ThCs2Cl4IBr (Cm) by DFT (PBEsol) -> wavenumber of the lowest-lying optical phonon at the Brillouin zone centre (negative if imaginary) 20.88 cm⁻¹
ZrTaIr6 (P4/mmm) by DFT (PBEsol) -> density of states within about 0.2 eV of the Fermi energy 0.495 states/eV per atom, modulus of rigidity (Hill average) 198.7 GPa, Young's modulus (Voigt–Reuss–Hill average) 495.2 GPa, elastic stiffness coefficient c11 617.8 GPa, elastic stiffness coefficient c12 121.1 GPa, elastic stiffness coefficient c13 232.9 GPa
Cd3MgO4 (Cmmm) by r2SCAN+D3(BJ) (remark: doubtful: it includes the strain energy of another functional's geometry) -> E_form -1.68 eV atom⁻¹
dicesium hexachloroplutonate (Cs2PuCl6) (P-3m1) by r2SCAN meta-GGA -> E_form -2.30 eV atom⁻¹; vs expt.: formation enthalpy = -1950 kJ/mol (298 K, solution calorimetry in aqueous acid)
Ru2AuAl3 (Cmmm) by DFT-LDA -> E_form -0.66 eV atom⁻¹
Ti2V2CN3 (Imm2) by HSE06 hybrid DFT (remark: doubtful: it includes the strain energy of another functional's geometry) -> E_form -1.28 eV atom⁻¹
IrTlTe2 (P-3m1) by optB88-vdW -> wavenumber of the lowest-lying optical phonon at the Brillouin zone centre (negative if imaginary) 36.37 cm⁻¹
CdGeSe2 (P4/mmm) by rVV10 -> V/N 24.0 Å³/atom
barium aluminate (BaAl2O4) (P6_322), +3% uniaxial strain along [0001], other dimensions held by MACE-MPA-0 (machine-learned potential) -> E_strain 8.039 meV/atom, applied uniaxial stress (σ > 0 for tension) 5.397 GPa
CaInN (P4/nmm) by PET-MAD-S 1.6 (machine-learned potential) -> bulk modulus 74 GPa
tantalum disilicide (TaSi2) (Fddd) by SCAN -> density of states within about 0.2 eV of the Fermi energy 0.246 states/eV per atom
Os5MnV4 (Amm2) by DFT (PBEsol) -> bulk modulus 311 GPa
Hf3InN4 (Pm-3m) by DFT (PBEsol) -> E_form -1.23 eV atom⁻¹
Ru2LaGeP (I4mm), -1% biaxial strain in the (001) plane by mBEEF -> V/N 17.3 Å³/atom
TiHf2S3Se2Te (Cm) by r2SCAN+SOC -> density of states within about 0.4 eV of the Fermi energy 0.285 states/eV per atom
In2CF2 (P-3m1) by DFT (PBEsol) -> bulk modulus 114 GPa
CsICl2 (P63/mmc), on the lattice of RbICl2 by r2SCAN meta-GGA -> ε_∞ (isotropic average) 2.556, static refractive index n(0) averaged over directions 1.599, optical birefringence (extraordinary minus ordinary) 0.399; vs expt.: unstrained CsICl2 (R-3m): refractive index = 1.611 (at 589 nm, in the basal plane, grain immersion in white light)
marcasite-type iron diselenide, +2% biaxial strain in the (010) plane by PET-OMAD-S (machine-learned potential) -> V/N 16.4 Å³/atom; vs expt.: unstrained FeSe2 (Pnnm): volume = 16.52 Å³/atom (198 K, diffraction)
InFeZr2 (P4/mmm) by AM05 (remark: doubtful: it relaxed to a cell whose proportions differ from the given one's by over 8%) -> V/N 18.4 Å³/atom
Ca4Sr2TeSe5 (C2/m) by r2SCAN meta-GGA (remark: doubtful) -> electron band mass 0.39 m0
Mo2STe3 (P-3m1) by HSE06 hybrid DFT (remark: doubtful: it includes the strain energy of another functional's geometry) -> E_form -0.42 eV atom⁻¹
CuLaSi2 (R-3m) by r2SCAN meta-GGA -> bulk resistivity at room temperature 34.1 μΩ cm
AgAlO2 (P63/mmc), +1.5% biaxial strain in the (11-20) plane, other dimensions held by DFT (PBEsol) -> E_strain 6.916 meV/atom, half-trace of the in-plane stress tensor (compression negative) 6.478 GPa
KMgAs (P4/nmm) by evGW0@PBEsol -> calculated bandgap 2.16 eV